First-principles data

B4ScTa [No. 47] | PBE | length of lattice vector a 3.099 Å | b-axis lattice constant 3.395 Å | lattice parameter c 5.384 Å | ρ 7.889 g/cm3 | nearest-neighbor distance averaged over all atoms 2.014 Å | shortest bond length from B to its first coordination sphere 1.785 Å
rock-salt IRb | HSE06@PBE | computed bandgap energy 4.74 eV; vs measured: band gap = 6.1 eV (rocksalt)
CdSnP2 [P3m1], +0.5% uniaxial strain along [11-20] | PBE | density of electronic states g(E) within roughly 0.2 eV on either side of the Fermi level 0.133 states/eV per atom | strain-induced change in total energy 0.129 meV per atom | uniaxial tensile stress (negative in compression) 0.293 GPa
GaN, two-dimensional (2D) nanosheet | MS2 | EA 3.32 eV
AlInSb2 [No. 115], +1% strain applied along the [100] axis | PBE+D3(BJ) | V/N 32.3 Å^3/atom
GeHfN8Si4 [No. 160], -1% isotropic strain within the (10-10) plane | GFN1-xTB (tight binding) | electron effective mass 1.98 mₑ
InLa2Rh2 [No. 127] | r2SCAN | density of electronic states g(E) within roughly 0.2 eV on either side of the Fermi level 0.554 states/eV per atom
Au6SnGe [Pmm2] | PBEsol | maximum distance from Sn to its first-shell neighbors 2.967 Å
LiBiHf2O6 [P4/mmm] | PBE | V/N 13.9 Å^3/atom
Ga2Al4PAs5 [P3m1] | HSE06 | computed direct gap Eg,dir 1.905 eV
B3NPAs [P3m1] | LDA | harmonic mean of the directional hole effective masses 0.289 mₑ
KNaNiF4 [Fmm2] | r2SCAN (remark: doubtful) | electron effective mass 5.34 mₑ
rock-salt LaSb [No. 225], under an applied pressure of 0.5 GPa | TPSS | V/N 34.5 Å^3/atom; vs measured: LaSb (Fm-3m) at ambient pressure: volume = 33.93 Å³/atom (diffraction)
Na6O8SiW [No. 3], +0.5% isotropic strain within the (100) plane | PBEsol (remark: doubtful) | electron effective mass 3.47 mₑ
N5Ti3Zr2 [No. 166], -1% isotropic strain within the (0001) plane | PBE | length of lattice vector a 3.083 Å | lattice parameter c 38.27 Å | ρ 6.264 g/cm3 | nearest-neighbor distance averaged over all atoms 2.168 Å | shortest bond length from Ti to its first coordination sphere 2.145 Å | maximum distance from Ti to its first-shell neighbors 2.149 Å
willemite-II N4Si3 | TPSS | computed direct gap Eg,dir 4.297 eV; vs measured: N4Si3 (cubic spinel, Fd-3m): band gap = 4.8 eV (powder, soft X-ray absorption and emission spectroscopy)
CNTi2 [No. 25], -1.2% isotropic strain within the (100) plane | GFN1-xTB (tight binding) | V/N 10.0 Å^3/atom
AgIn2LiPt4 [No. 123] | PET-OMat-S (machine-learned potential) | Hill-averaged shear modulus GH 50.70 GPa | aggregate Young's modulus Y (VRH) 135.5 GPa | c11 185.5 GPa | c12 109.4 GPa | c13 116.1 GPa | c33 187.1 GPa
BrIn, two-dimensional (2D) nanosheet | revPBE | computed direct gap Eg,dir 2.632 eV
CoCu2Sn [No. 59] | LDA | density of electronic states g(E) within roughly 0.2 eV on either side of the Fermi level 0.615 states/eV per atom
FeMn5Sn2 [No. 38] | PBEsol | length of lattice vector a 4.220 Å | b-axis lattice constant 5.369 Å | lattice parameter c 9.288 Å | ρ 8.963 g/cm3 | nearest-neighbor distance averaged over all atoms 2.482 Å | shortest bond length from Sn to its first coordination sphere 2.685 Å
CoGeNi3Si3 [No. 6], under an applied pressure of 6 GPa | PBEsol | length of lattice vector a 5.155 Å | b-axis lattice constant 3.221 Å | lattice parameter c 5.622 Å | ρ 6.971 g/cm3 | nearest-neighbor distance averaged over all atoms 2.255 Å | shortest bond length from Ge to its first coordination sphere 2.292 Å
AlO3Sc [No. 8] | MACE-MPA-0 (machine-learned potential) | V/N 11.4 Å^3/atom; vs measured: AlO3Sc (Pnma): volume = 9.30 Å³/atom (293 K, diffraction)
BiSbSeTe2, sheet, +4.5% uniaxial strain in its plane, at right angles to a shortest lattice vector, other dimensions held | PW91 | EA 4.71 eV
Bi2SnTe4, two-dimensional (2D) nanosheet, in the GeBi2Te4 lattice | WC | EA 4.10 eV
C6GeSi3 [No. 8], -1% isotropic strain within the (001) plane | PBE | maximum distance from Ge to its first-shell neighbors 2.425 Å | strain component in the direction normal to (001) 0.667 %
NiAsSe [P213], at 16 GPa | LDA | density of electronic states g(E) within roughly 0.4 eV on either side of the Fermi level 0.447 states/eV per atom
Cs2HfI6 [Fm-3m] | PBE (remark: doubtful) | harmonic mean of the directional hole effective masses 0.936 mₑ
CdSe2Zn [No. 160], biaxially strained by +3% in the (0001) plane, cell otherwise fixed | PBEsol | lowest ω_opt(Γ) (< 0 if imaginary) 44.78 cm^-1
GeHfO4 [P-3m1], P3m1 order with 38% unlike pairs | r2SCAN | V/N 25.0 Å^3/atom; vs measured: GeHfO4 (I41/a): volume = 10.34 Å³/atom (diffraction)
Be4La2YScO10 [P1], -3% uniaxial strain along [001], other dimensions held | TPSS | computed direct gap Eg,dir 4.496 eV
WMoN2 [Pmm2] | LDA | density of electronic states g(E) within roughly 0.2 eV on either side of the Fermi level 0.532 states/eV per atom | average Fermi velocity 5.344 10⁵ m/s